Computed values

SevenNet-l3i5+D3(BJ) (machine-learned potential) predicts that the (110) surface of CsIF in I4/mmm (12.3 Å film) has a γ_surf of 0.2 J m-2.
r2SCAN predicts that monoclinic Cs2Cd2OSe2 in #12 has a ΔHf of -1.2 eV atom⁻¹.
PBEsol gives half-Heusler TaIrGe a bulk modulus B of 216 GPa.
r2SCAN gives a (001) film of Cr2TeO6 (~9 Å thick, outermost O replaced by S) a largest local magnetic moment (spin contribution) of 2.865 μB.
HSE06 predicts that a substitutional Li impurity at the Ag site (LiAg) in tetragonal Sr2AgGa3Al4 in #115 (1-in-4 replacement) (remark: doubtful) has a DOS near EF (about ±0.4 eV) of 0.218 states/eV per atom.
HSE06 predicts that the (100) orthorhombic CsAc2F7 surface in #65 (15.5 Å thick film) has an electron affinity of 1.3 eV.
HSE06 predicts that the (110) monoclinic fergusonite lutetium niobate surface (14.0 Å thick film) has an electron affinity of 1.3 eV.
HSE06 gives a sheet of TaMoS2Se2 (remark: doubtful) an E_vac − EF of 6.1 eV.
HSE06 predicts that tetragonal Sc8Si in #139 has a ΔHf of -0.1 eV atom⁻¹.
HSE06 predicts that monoclinic Tl2HSBr in #11 has a ΔHf of -0.5 eV atom⁻¹.
PBEsol predicts that tetragonal TiMo2Ga2 in #127 (remark: without LO-TO splitting) has a top zone-centre optical mode of 332 cm⁻¹.
HSE06 gives a substitutional Ge impurity at the Bi site (GeBi) in tetragonal LaBiO2Te in #107 (1-in-5 replacement) a calculated largest energy gap near the Fermi level of 1.739 eV and a calculated occupied-unoccupied gap of 0.000 eV.
HSE06 predicts that the (110) tetragonal Mg5Rh4In surface in #123 (8.8 Å thick film) has an E_vac − EF of 4.2 eV.
In experiments on bulk ZrO2 (monoclinic, P21/c), the smallest direct gap is 5.3 eV (electron energy loss spectroscopy). PBEsol predicts that the (110) surface of anatase-type ZrO2 in I41/amd (5.7 Å film) has a calculated minimum direct band gap of 3.893 eV.
r2SCAN+D3(BJ) predicts that the (010) orthorhombic PdCu5Zn6 surface in #65 (17.2 Å thick film) has a γ_surf of 1.9 J m-2.
PBEsol predicts that the (10-10) hexagonal CaLa2Ag6 surface in #191 (21.4 Å thick film) has a DOS near EF (about ±0.2 eV) of 0.714 states/eV per atom.